DFT results

According to GGA-PBEsol, N₃TaW₂ (space group P-62c, No. 190) (+2.4% biaxial strain in the (0001) plane, other dimensions held) has a calculated bandgap energy of 0.0 eV.

According to r²SCAN, BiIMn₂ (space group P3m1, No. 156) has a highest spin magnetic moment among all atomic sites of 4.256 μ_B.

According to HSE, LuO₃V (space group Pm-3m, No. 221) (on the lattice of PrVO3) has a calculated bandgap energy of 0.0 eV.

According to MACE-MPA-0 (machine-learned potential), FeO₃Sc (space group R32, No. 155) (remark: not the ground state) has an atomic volume of 11 Å³ per atom.

In the lab, LaLuO3 (Pnma) shows an optical gap of 5.6 eV (at an unstated temperature, on a single crystal). According to PBE0@PBE, lanthanum lutetium oxide (space group R-3c, No. 167) (at 4 GPa) has a calculated smallest direct gap of 7.121 eV.

According to GGA-PBE, AlAs₄BGa₂ (space group Pm, No. 6) (at 1.5 GPa) has a longest B–neighbour distance in the first coordination sphere of 2.234 Å and a ΔV/V of -1.931 %.

At the PBE0@PBE level, Al₂LaO₆Y (space group P4/mmm, No. 123) (+1.6% uniaxial strain along [001]) shows a calculated smallest direct gap of 5.545 eV.

According to r²SCAN, ordered K₀.₅Na₃.₅NiO₃ (space group C2/m, No. 12) has a magnetization M of 0.0 μB/atom.

At the PBEsol+SOC level, Hf4AuCu (space group C2/m) (-3% biaxial strain in the (001) plane, other dimensions held) shows a density of states N(E) averaged over approximately EF ± 0.2 eV of 0.489 states/eV per atom.

According to PBE+D3(BJ), CuO₂Sn (space group P4/nmm, No. 129) has an atomic volume of 14 Å³ per atom.

At the GGA-PBE level, Ge₂N₄Si (space group Cc, No. 9) (at 16 GPa) shows a calculated bandgap energy of 3.4 eV.

According to GGA-PBEsol, a sheet of WSeTe (remark: without LO-TO splitting) has a highest-frequency Γ mode without LO–TO splitting of 284 cm-1.

At the HSE06@PBE level, BaHfO₆SnSr (space group Pmmm, No. 47) (+0.8% uniaxial strain along [010]) shows a calculated smallest direct gap of 5.329 eV.

According to GGA-PBEsol, Ni₇Si₈Zr (space group Amm2, No. 38) (on the lattice of ZrTi7Si8) has a density of states N(E) averaged over approximately EF ± 0.4 eV of 0.547 states/eV per atom.

According to GGA-PBEsol, MoO₇Sr₃Ti (space group I4mm, No. 107) (-0.8% uniaxial strain along [100]) has a unit cell dimension c of 20.57 Å, a D_calc of 5.553 g cm⁻³, an average distance from each atom to its closest neighbor of 2.102 Å, a minimum first-shell distance around Mo of 1.933 Å, a longest Mo–neighbour distance in the first coordination sphere of 2.068 Å and an average strain perpendicular to the loading direction of 0.162 %.

According to DFT-LDA, GaGe₂SbTe₅ (space group P3m1, No. 156) (+1% biaxial strain in the (0001) plane, other dimensions held) has a density of states N(E) averaged over approximately EF ± 0.2 eV of 0.277 states/eV per atom, an energy relative to the unstrained structure of 1.813 meV/atom and an average in-plane stress (tensile positive) of 1.122 GPa.